Calculated properties

## Pd2Ga (space group I4/mcm)
HSE06 results
average volume per atom: 15.1 Å3/atom
lab value: Pd2Ga (Pnma): volume = 14.43 Å³/atom (295 K, diffraction)

## CdLaAu2Zn2 (space group P-3m1), +1.5% uniaxial strain along [11-20]
SevenNet-0 (machine-learned potential) results
average volume per atom: 21.2 Å3/atom

## TiTaNbCo (space group F-43m)
rSCAN results
average volume per atom: 15.3 Å3/atom

## rhodium aluminide (space group P213)
r²SCAN results
average volume per atom: 13.7 Å3/atom

## CaInSn (space group P63/mmc), at 2 GPa
r2SCAN+SOC results
average volume per atom: 25.8 Å3/atom

## ScInS2 (space group P63/mmc), -0.5% biaxial strain in the (10-10) plane
GGA-PBEsol results
average volume per atom: 21.2 Å3/atom

## Co7Ni5 (space group Pmm2)
EAM (force field) results
average volume per atom: 11.1 Å3/atom

## C6H6In2F2O4 (space group P-1)
rVV10 results
average volume per atom: 10.9 Å3/atom

## ThCuNO (space group P4/nmm)
GGA-PBEsol results
average volume per atom: 12.6 Å3/atom

## bcc argon (space group Im-3m)
SevenNet-0+D3(BJ) (machine-learned potential) results
average volume per atom: 38.3 Å3/atom

## Ba2CuO3 (space group Immm), +3.6% biaxial strain in the (001) plane
GAM results
average volume per atom: 18.9 Å3/atom

## Sc2InSe (space group R3m)
PET-OMAD-S (machine-learned potential) results
average volume per atom: 21.8 Å3/atom

## HgZn4S3Se2 (space group Imm2), -1.2% biaxial strain in the (100) plane
HSE06 results
average volume per atom: 22.0 Å3/atom

## VMoSiC3 (space group P3m1)
mBEEF results
average volume per atom: 11.4 Å3/atom

## C16H4Cl4N4 (space group P-1)
rVV10 results
average volume per atom: 12.4 Å3/atom
lab value: volume = 12.89 Å³/atom (296 K, diffraction)

## Zr6CSb (space group R-3)
HSE06 results
average volume per atom: 20.9 Å3/atom

## Ru6Al5P (space group Immm)
PET-OMat-S (machine-learned potential) results
average volume per atom: 13.3 Å3/atom

## HgSbTe2 (space group Amm2)
r²SCAN results
average volume per atom: 30.0 Å3/atom

## alpha-Ti3C2Si, at 6 GPa
GGA-PBEsol results
average volume per atom: 11.4 Å3/atom
lab value: Ti3C2Si (P63/mmc) at ambient pressure: volume = 11.96 Å³/atom (diffraction)

## PbHg2Te3 (space group P-3m1)
BLYP results
average volume per atom: 32.8 Å3/atom

## GaB5N3Sb3 (space group Cm)
r²SCAN results
average volume per atom: 15.7 Å3/atom

## ScGe2InTe5 (space group P3m1)
optPBE-vdW results
average volume per atom: 30.4 Å3/atom

## Sb2S2Se (space group R-3m)
r2SCAN+D4 results
average volume per atom: 25.4 Å3/atom

## CrCo7 (space group P-6m2)
MACE-MPA-0 (machine-learned potential) results
average volume per atom: 10.8 Å3/atom